Computed values

Compound	Space group	System	Method	Volume [Å³/atom]	observed
SrCdZnAs₂	#156	-	PBEsol+U	23.5	-
Ba₂PCl	#166	+1.5% biaxial strain in the (10-10) plane	AM05	35.9	unstrained Ba2PCl (R-3m): volume 35.15 Å³/atom (diffraction)
Mo2Sn3S10	C2/m	+1.2% uniaxial strain along [010]	rev-vdW-DF2	21.2	-
2H-SiC	P63mc	+1% biaxial strain in the (0001) plane	LDA	10.3	unstrained SiC (P63mc): volume 10.34 Å³/atom (diffraction)
Y₂Sc₂InN₅	#160	-	PET-OMAD-S (machine-learned potential)	12.7	-
TaHf₂V₂N₅	#160	at 4 GPa	MACE-MPA-0 (machine-learned potential)	10.2	-
CoNi₂Sn₆	#139	-0.8% biaxial strain in the (001) plane	CHGNet 0.3.0 (machine-learned potential)	20.1	-
Nb₃AsP₂	#8	Cm order with 42% unlike pairs	PBE	16.7	-
rock salt GeSe	-	+1.5% biaxial strain in the (001) plane	MS2	22.2	unstrained GeSe (Pnma): volume 22.57 Å³/atom (diffraction)
Sc2GaAlO6	P-6m2	-1.2% biaxial strain in the (0001) plane	PW91	10.8	-
Hg₂TeO₃	#28	-	rVV10	20.4	volume 19.69 Å³/atom (diffraction)
Ca2HgH6	I4/mmm	-	PET-OMAD-S (machine-learned potential)	10.8	-
MgZnHf2O6	R3	-	PBE	11.8	-
HfTa₅C₆	#164	-	PBE	11.4	-
Pt2Ni3Ge2Si3	P3m1	at 3 GPa	r2SCAN	14.8	-
CsLi₂Sb	#225	-	r2SCAN	28.5	-
NdCoO₃	#221	-	PET-OMat-S (machine-learned potential)	10.9	volume 10.72 Å³/atom (diffraction)
CdSnSb2	R3m	-3% biaxial strain in the (0001) plane	PBEsol	33.2	-
ordered In₀.₇₅Ga₀.₂₅Sb₀.₂₅As₀.₇₅	#25	-1% biaxial strain in the (001) plane	PBEsol	28.1	-
CdCl2-type NiCl₂	#166	-2% biaxial strain in the (0001) plane	LDA	17.6	unstrained NiCl2 (R-3m): volume 20.31 Å³/atom (diffraction)
Ga-I	-	-1% uniaxial strain along [010]	PBEsol	19.3	unstrained Ga (Cmce): volume 19.59 Å³/atom (diffraction)
ordered Ge₀.₈₇₅Si₀.₁₂₅	#156	-	LDA	22.2	-
Cu₂NF	#115	at 5 GPa	PBEsol	11.0	-
BaPbTi₂O₆	#123	-	r²SCAN+rVV10	12.4	-
NaAlSi	#129	-	vdW-DF-cx	20.9	volume 21.03 Å³/atom (diffraction)
PtPdSi₂	#31	-3% biaxial strain in the (001) plane	PBE	14.8	-
NiZrF6	Fm-3m	-	MACE-MPA-0 (machine-learned potential)	16.6	-
Pb₃S₂Se	#139	+0.5% uniaxial strain along [001]	PET-OMAD-S (machine-learned potential)	26.8	-
orthorhombic W₂C	-	-	r2SCAN	12.4	-
Co8GeSi7	R3	-	SevenNet-l3i5 (machine-learned potential)	11.1	-
ordered Sn₀.₅Ge₀.₅O	#36	at 1 GPa	rev-vdW-DF2	15.9	-
MgSiAs2	R-3m	-	PBE	19.3	-